r2SCAN meta-GGA gives hexagonal La2O3 (space group P-3m1) a mean atomic volume of 16 Å^3/atom. As measured, La2O3 (Ia-3) has a volume of 18.62 Å³/atom (diffraction). r²SCAN+rVV10 predicts that monoclinic CuAsO4 (space group No. 15) has a net magnetic moment μ of 0.0 μB per atom. a hydrogen-like model (on r²SCAN+rVV10's band mass) gives a H interstitial in 1T-Sc2CCl2 (remark: a hydrogen-like estimate) an EC − ED of 0.03 eV and a distance of the deepest charge transition level from the closer band edge of 0.03 eV. r²SCAN+rVV10 predicts that trigonal KScSeS (11-20) (space group No. 156) has a surface formation energy of 0.7 J m-2.